| Crystal | Space group | experiment | Functional | Result |
|---|---|---|---|---|
| AgBiCr2O8 | I-4 | - | r²SCAN | refractive index n⊥ for polarisation normal to c 2.668; n (E ∥ c) 2.488 |
| triclinic SrWN₃ | P1, no. 1 | - | r²SCAN | refractive index for light polarized at θ = 55° from z and φ = −96° from x 2.338; refractive index for light polarized at θ = 49° from z and φ = 136° from x 2.785; refractive index for light polarized at θ = 60° from z and φ = 17° from x 2.909 |
| SiTe | Cmc21 | - | r²SCAN | na 3.457; refractive index for light polarized along the b axis 2.993; n (E ∥ c) 3.332 |
| trigonal YAgS₂ | P3m1, no. 156 | - | r²SCAN | refractive index n⊥ for polarisation normal to c 2.490; n (E ∥ c) 2.494 |
| rhombohedral AlN | R3m, no. 160 | AlN (P63mc): refractive index = 2.2 (at 400 nm, in the basal plane, 300 K), refractive index = 2.2 (at 589 nm, along c) | r²SCAN | refractive index n⊥ for polarisation normal to c 2.055; n (E ∥ c) 2.073 |
| monoclinic ordered Mg₀.₅Cd₀.₅Se | Cm, no. 8 | - | r2SCAN and r2SCAN+rVV10 | refractive index for light polarized at θ = 37° from z and φ = 180° from x 2.255; refractive index for light polarized along the b axis 2.264; refractive index for light polarized at θ = 53° from z and φ = 0° from x 2.283 |
| tetragonal Cu₂MoSe₄ | I4̄2m, no. 121 | - | r²SCAN | refractive index n⊥ for polarisation normal to c 2.994; n (E ∥ c) 2.596 |
| triclinic ZnIn₂Se₃S | P1, no. 1 | - | r2SCAN and r2SCAN+rVV10 | refractive index for light polarized at θ = 56° from z and φ = −137° from x 2.536; refractive index for light polarized at θ = 35° from z and φ = 57° from x 2.568; refractive index for light polarized at θ = 83° from z and φ = −43° from x 2.576 |
| orthorhombic La₄O₄Se₂S | Amm2, no. 38 | - | r²SCAN | na 3.060; refractive index for light polarized along the b axis 2.287; n (E ∥ c) 2.213 |
| AgCu2NbSe4 | P-42m | - | r2SCAN and r2SCAN+rVV10 | refractive index n⊥ for polarisation normal to c 2.614; n (E ∥ c) 2.469 |
| tetragonal ZnInAlSe₄ | I4̄, no. 82 | - | r2SCAN and r2SCAN+rVV10 | refractive index n⊥ for polarisation normal to c 2.523; n (E ∥ c) 2.510 |
| tetragonal AgCd₂GaSe₄ | I4̄2m, no. 121 | - | r²SCAN | refractive index n⊥ for polarisation normal to c 2.662; n (E ∥ c) 2.645 |
| orthorhombic Ba(OH)₂·H₂O | Pmc2₁, no. 26 | - | r²SCAN | na 1.687; refractive index for light polarized along the b axis 1.647; n (E ∥ c) 1.623 |
| CaZrO3 | R3c | CaZrO3 (orthorhombic perovskite, Pnma): refractive index = 2.05 (at 589 nm, least principal value), refractive index = 2.06 (at 589 nm, greatest principal value) | r²SCAN | refractive index n⊥ for polarisation normal to c 2.047; n (E ∥ c) 2.007 |
| hexagonal NH₄In(HPO₃)₂ | P6₃mc, no. 186 | - | r²SCAN | refractive index n⊥ for polarisation normal to c 1.626; n (E ∥ c) 1.558 |
| trigonal ordered ZnSe₀.₂S₀.₈ | P3m1, no. 156 | - | r²SCAN | refractive index n⊥ for polarisation normal to c 2.352; n (E ∥ c) 2.372 |
| tetragonal CuZn₂AlS₄ | I4̄2m, no. 121 | - | r²SCAN | refractive index n⊥ for polarisation normal to c 2.396; n (E ∥ c) 2.386 |
| triclinic Nb₂MoO₈ | P1, no. 1 | - | r²SCAN | refractive index for light polarized at θ = 83° from z and φ = 56° from x 2.124; refractive index for light polarized at θ = 84° from z and φ = 147° from x 2.186; refractive index for light polarized at θ = 9° from z and φ = −81° from x 2.310 |
| LiGaGe-type LiZnSb | - | - | r²SCAN | refractive index n⊥ for polarisation normal to c 3.746; n (E ∥ c) 3.902 |
| orthorhombic (ClO₂)GeF₅ | C222₁, no. 20 | - | r²SCAN | na 1.642; refractive index for light polarized along the b axis 1.476; n (E ∥ c) 1.590 |
| CuAlGeS4 | I-4 | - | r²SCAN | refractive index n⊥ for polarisation normal to c 2.587; n (E ∥ c) 2.491 |
| orthorhombic Au₂O₃ | Fdd2, no. 43 | - | r²SCAN | na 3.098; refractive index for light polarized along the b axis 2.932; n (E ∥ c) 2.378 |
| Janus SnSeS | P3m1 | - | r2SCAN and r2SCAN+rVV10 | refractive index n⊥ for polarisation normal to c 2.959; n (E ∥ c) 2.487 |
| monoclinic GeO₂ | Cc, no. 9 | GeO2 (P3221): refractive index = 1.695 (single crystal, at 589 nm, in the basal plane, polarizing microscope) | r²SCAN | refractive index for light polarized at θ = 6° from z and φ = 0° from x 1.613; refractive index for light polarized along the b axis 1.614; refractive index for light polarized at θ = 84° from z and φ = 180° from x 1.621 |